Simulation summary

We ran DFT (PBEsol) on InGaSSe₂ (Cc) (remark: without LO-TO splitting) and found that its highest optical phonon frequency at Γ is 368 1/cm.

We ran DFT (PBEsol) on PbSi₇ (Cm) (remark: without LO-TO splitting) and found that its highest optical phonon frequency at Γ is 500 1/cm.

When Zn₂SeTe (P3m1) (at a pressure of 2 GPa) is calculated with Stillinger-Weber (force field) (remark: without LO-TO splitting), the highest optical phonon frequency at Γ is 330 1/cm.

When CaHAs (Pnma) is calculated with DFT (PBEsol) (remark: without LO-TO splitting), the highest optical phonon frequency at Γ is 1884 1/cm.

When RaTiO₃ (Pm-3m) is calculated with r2SCAN+D3(BJ)-ATM (remark: without LO-TO splitting), the highest optical phonon frequency at Γ is 452 1/cm.

We ran PET-OMAD-S+D3(BJ) (machine-learned potential) on LiScI4 (P2/m) (remark: without LO-TO splitting) and found that its highest optical phonon frequency at Γ is 292 1/cm.

When CdSnO₃ (P2₁/m) (-2.25% [010] uniaxial strain, lateral dimensions fixed) is calculated with r2SCAN+D3(BJ) (remark: without LO-TO splitting), the highest optical phonon frequency at Γ is 704 1/cm.

We ran DFT (PBEsol) on Ti4Zn (I4/mmm) (-1.2% biaxial strain in the (100) plane) (remark: without LO-TO splitting) and found that its highest optical phonon frequency at Γ is 274 1/cm.

We ran HSE06 hybrid DFT on SiO2 (C2) (-2.4% biaxial strain in the (010) plane, other dimensions held) (remark: without LO-TO splitting) and found that its highest optical phonon frequency at Γ is 1242 1/cm. As measured, unstrained SiO2 (rutile (stishovite), P42/mnm) has a highest zone-centre phonon of 967 cm⁻¹ (Raman scattering).

When PbNb₂O₆ (C2/m) ((001) plane strained biaxially by +3%) is calculated with MACE-MPA-0 (machine-learned potential) (remark: without LO-TO splitting), the highest optical phonon frequency at Γ is 798 1/cm.

We ran DFT (PBEsol) on K₂TaNbO₆ (Imm2) ((010) plane strained biaxially by +2%) (remark: without LO-TO splitting) and found that its highest optical phonon frequency at Γ is 884 1/cm.

We ran r2SCAN meta-GGA on MoCr7 (I4/mmm) (-2% biaxial strain in the (001) plane) (remark: without LO-TO splitting) and found that its highest optical phonon frequency at Γ is 350 1/cm.

When CdIn₂SiO₆ (R3) ((0001) plane strained biaxially by +2.25%) is calculated with r2SCAN+D4 (remark: without LO-TO splitting), the highest optical phonon frequency at Γ is 679 1/cm.

When AlSCl (P3m1) (+0.5% uniaxial strain parallel to [1-100]) is calculated with HSE06+D3 (remark: without LO-TO splitting), the highest optical phonon frequency at Γ is 589 1/cm.

When Mo₃Ag (P2/m) is calculated with r2SCAN meta-GGA (remark: without LO-TO splitting), the highest optical phonon frequency at Γ is 237 1/cm.

We ran HSE12s on HfTaNiSi3 (Amm2) (remark: without LO-TO splitting) and found that its highest optical phonon frequency at Γ is 392 1/cm.